Within GGA-PBEsol, Na₂AlNiO₄ (space group No. 10) (4 GPa) (remark: not the ground state) is found to have a magnetization M of 0.00 μB/atom.
Within r2SCAN meta-GGA, ordered Fe₃Ga₀.₅Al₀.₅ (space group No. 123) is found to have a unit-cell edge length a of 3.638 angstrom, a cell length c of 7.300 angstrom, a density ρ of 7.422 g/cm³ and an average distance from each atom to its closest neighbor of 2.572 angstrom.
Within HSE06 hybrid DFT, CsTlVF₂Br₄ (space group No. 119) is found to have a formation energy per atom of -1.86 eV atom⁻¹.
low cristobalite (SiO₂) was studied in BEEF-vdW, where its mean atomic volume equals 14.5 Å³ per atom. Experimentally, it has a volume of 14.11 Å³/atom (10 K, diffraction).
Within PET-MAD-S 1.6 (machine-learned potential), GaBPAs (space group No. 25) is found to have a lowest Γ-point phonon frequency excluding acoustic modes (imaginary reported as negative) of 142.0 cm-1.
Ga₂AlPSe₃ (space group No. 8) was studied in SCAN+rVV10, where its direction-averaged hole mass mh (harmonic mean) equals 0.848 m_e.
CoPd₂ (space group No. 71) (AFM ↑↓↑↓) was studied in BEEF-vdW (remark: doubtful), where its energy referenced to the solution from a parallel initial spin alignment equals 104.8 meV per Co atom.
Within HSE06 hybrid DFT, MgLi₂SiS₄ (space group No. 121) is found to have a calculated energy band gap of 4.33 eV.
Within WC, InAl3P3As (space group P3m1) is found to have a calculated energy band gap of 1.34 eV.
Sb₂S₃ (space group No. 167) was studied in HSE06 hybrid DFT (remark: doubtful: it relaxed to a cell whose proportions differ from the given one's by over 8%), where its calculated direct gap Eg,dir equals 1.937 eV. Measurements on Sb2S3 (Pnma) find a smallest direct gap of 1.72 eV (single crystal, optical absorption).
Sr₂SiCN₄ (space group No. 12) (ε_biax = -2.4% in the (001) plane, all other strains zero) was studied in HSE06@PBE, where its calculated direct gap Eg,dir equals 2.937 eV.
Within TASK, ilmenite-type CaSnO₃ (biaxially strained by -1.5% in the (0001) plane) is found to have an effective mass of electrons of 0.48 m_e.
Within PET-OMAD-S (machine-learned potential), CaAuIn (space group No. 62) is found to have a mean atomic volume of 23.2 Å³ per atom. In the lab, CaAuIn (Pnma) shows a volume of 23.72 Å³/atom (diffraction).
ZnAuAlTe₄ (space group No. 82) was studied in GGA-PBEsol, where its formation energy per atom equals -0.15 eV atom⁻¹.
Within HSE06 hybrid DFT, A15 V₃Si (+1% [110] uniaxial strain) (remark: doubtful: the average over energy may be far from the value at the Fermi level itself, and can even change the other way) is found to have a DOS near EF (about ±0.2 eV) of 0.878 states/eV per atom.
Within PBE0@PBE, trigonal Ge₂Bi₂Te₅ (ε_biax = -2.4% in the (0001) plane, all other strains zero) is found to have a calculated direct gap Eg,dir of 1.406 eV.
Within WC, Cs2KHS2O8 (space group C2/m) is found to have an effective mass of electrons of 0.48 m_e.
TaRhAu (space group No. 107) (biaxially strained by -3.6% in the (001) plane) was studied in TPSS, where its optical reflectivity at a wavelength of 589 nm equals 45.91 %, its refractive index at 589 nm equals 4.628, its k (589 nm) equals 1.597, its refractive index at 193 nm equals 1.730 and its k (193 nm) equals 2.373.
Within DD-PBE0, C₁₄H₁₄N₄O₄ (space group No. 2) is found to have a calculated energy band gap of 4.85 eV.
Sr2AgHgBi2 (space group P3m1) (+0.75% biaxial strain in the (0001) plane) was studied in GGA-PBEsol, where its mean atomic volume equals 30.3 Å³ per atom.
FeS (space group No. 194) was studied in GGA-PBEsol, where its DOS near EF (about ±0.2 eV) equals 1.051 states/eV per atom.
Rb₂LiI₃Br₆ (space group No. 12) was studied in CAM-B3LYP, where its calculated direct gap Eg,dir equals 5.888 eV.
Within r2SCAN meta-GGA, PtAg2Sn4 (space group C2/m) is found to have a mean atomic volume of 22.6 Å³ per atom.
C4H3BrN2 (space group P21/c) was studied in HSE06+D3(BJ), where its calculated direct gap Eg,dir equals 4.512 eV.